DFT results

Q: What does HSE give for SnTiPb2O6 [Pmm2]?
A: The theoretical bandgap energy is 3.41 eV.

Q: What does optB88-vdW give for Al8Cu4Y [I4/mmm]?
A: The theoretical bandgap energy is 0.00 eV.

Task: estimate the PBE+U result for Mn2Na2B2O7 [Cc].
Answer: a 5.262 Å, unit-cell parameter b 8.209 Å, lattice parameter c 15.07 Å and cell angle beta (conventional cell) 91.20 °

Q: What does GGA-PBE give for Be4Se3S [P-43m] (-1% biaxial strain in the (111) plane)?
A: The low-frequency dielectric constant is 7.6.

Task: estimate the LDA result for Si3C [P-4m2] (+3.6% biaxial strain in the (001) plane).
Answer: lowest zone-centre optic mode frequency (negative when imaginary) 194.2 cm⁻¹

Q: What does PET-OMAD-S+D3(BJ) (machine-learned potential) give for Ta3N5 [Imm2] (-3% biaxial strain in the (001) plane)?
A: The average volume per atom is 10.6 Å3/atom.
As measured, unstrained Ta3N5 (Cmcm) has a volume of 12.73 Å³/atom (diffraction).

Q: What does GGA-PBE give for Sn2GeSi7 [Cm] (+1% biaxial strain in the (010) plane) (remark: doubtful: the gap is so narrow that the bands may be inverted)?
A: The directionally averaged hole effective mass (harmonic mean) is 0.144 m_0.

Task: estimate the GGA-PBE result for AlFe12V3 [P-6m2].
Answer: average volume per atom 11.6 Å3/atom

Task: estimate the PET-MAD-S 1.6 (machine-learned potential) result for NaBiS2 (sodium bismuth disulfide) [R-3m] (-0.8% biaxial strain in the (0001) plane).
Answer: strain energy 0.927 meV per atom and mean in-plane stress σ_∥ (positive = tensile) -0.780 GPa

Q: What does HSE give for ZrAu2CaS4 [Pc]?
A: The theoretical E_g^dir is 2.141 eV.

Task: estimate the LDA result for CrScLa2 [Pmm2] (remark: doubtful).
Answer: mean Fermi speed 1.854 10⁵ m/s

Task: estimate the LDA result for Ag2NiMn [P4/mmm] (on the lattice of MnNiZn2).
Answer: electronic density of states near the Fermi level (within about 0.2 eV) 0.816 states/eV per atom, mean Fermi speed 3.533 10⁵ m/s and maximum local spin moment 2.604 Bohr magnetons

Q: What does GGA-PBE give for NdVZn5 [Pnma]?
A: The ΔE_f is -0.15 eV/atom.

Q: What does GGA-PBEsol give for 4H-carborundum (started as P63mc (form 1))?
A: The average volume per atom is 10.3 Å3/atom.
When SiC (27-layer polytype, R3m) is measured, the volume is 10.34 Å³/atom (diffraction).

Q: What does PET-OMat-S (machine-learned potential) give for HgTe [P3221]?
A: The average volume per atom is 33.8 Å3/atom.
In experiments on HgTe (F-43m), the volume is 33.70 Å³/atom (diffraction).

Q: What does MACE-MPA-0 (machine-learned potential) give for Sn3N4 [P31c] (remark: without LO-TO splitting)?
A: The highest Γ-point phonon frequency is 698 cm⁻¹.